Computed values

Compound & Space group & System & lab value & Functional & Atomic volume [Å³ per atom] \\
\hline
Cu2ZnSi2 & C2/m & +2% biaxial strain in the (001) plane & - & MACE-MPA-0 (machine-learned potential) & 15.3 \\
PbCdSSe & #10 & - & - & DFT-PBEsol & 24.1 \\
Mo2VSi2 & #127 & -1.2% biaxial strain in the (001) plane & - & DFT (r2SCAN) & 13.7 \\
NaTaO3 & Fd-3m & - & NaTaO3 (Pnma): volume 11.74 Å³/atom (diffraction) & DFT-PBEsol & 14.1 \\